Computed values

CdZnSe2 [P-4m2], -1% biaxial strain in the (001) plane by HSE => computed band gap E_g 1.81 eV [measured: unstrained CdZnSe2 (alloy, F-43m): band gap 2.1 eV (experimental value quoted from Adachi's 2009 compilation)]
CaNa2Cl4 [Cmmm, No. 65] by BEEF-vdW => polycrystalline shear wave velocity 2.320 km s⁻¹, θ_D^el 255.7 K
Bi2RbCsS4 [C2, No. 5] by GGA-PBEsol => total (electronic + ionic) dielectric constant 13.6
AlAgMg4 [I422, No. 97] by r²SCAN (remark: doubtful: the k-mesh, or the interpolation on it, may be too coarse) => unit-cell edge length a 6.776 angstrom, c lattice constant 5.387 angstrom
In4As3Bi [Amm2] by PET-OMAD-S (machine-learned potential) => bulk elastic modulus 46 GPa
Cd2ZnC3N6 [C2/m, No. 12], (010)-plane biaxial strain: -1% by r²SCAN => unit-cell edge length a 5.907 angstrom, cell length b 10.46 angstrom, c lattice constant 5.122 angstrom, crystal density 4.664 g/cc, mean nearest-neighbour (NN) spacing 1.491 angstrom, shortest Cd nearest-neighbour distance 2.340 angstrom
In3AlPAs3 [R3m] by r2SCAN0 => atomic volume 25.9 Å³ per atom
VTi2C2Si [P-6m2, No. 187] by PET-MAD-S 1.6 (machine-learned potential) => bulk elastic modulus 182 GPa